ordered PbS₀.₂₅Se₀.₇₅ [No. 166], ε_[112̄0] = -1%, uniaxial / SevenNet-0 (machine-learned potential) / mean atomic volume: 29.3 Å³/atom
nickeline (nickel arsenide), ε_[112̄0] = +1.5%, uniaxial / DFT-LDA / mean atomic volume: 13.6 Å³/atom [observed: unstrained NiAs (P63/mmc): volume = 14.07 Å³/atom (diffraction)]
Cu₂ScAlO₄ [No. 10] / GGA-PBE / formation energy from the elements: -2.16 eV per atom
TiYLu₂O₆ [No. 155] / DFT-LDA / net magnetic moment μ: 0.10 μ_B/atom
LiDy₄ReCd₂ [No. 166] / SevenNet-l3i5 (machine-learned potential) (remark: without LO-TO splitting) / maximum zone-center phonon frequency (no LO-TO splitting): 254 cm-1
GeC₃Si₆ [No. 8], biaxial ε_∥ = -1%, (001) plane / PET-OMat-S (machine-learned potential) / mean atomic volume: 14.2 Å³/atom
In₄GaAlAs₆ [No. 156] / GGA-PBE (remark: doubtful: it includes the strain energy of another functional's geometry) / formation energy from the elements: -0.26 eV per atom
PtPdNi2 [C2/m], +2% uniaxial strain along [100] / EAM (force field) / mean atomic volume: 12.9 Å³/atom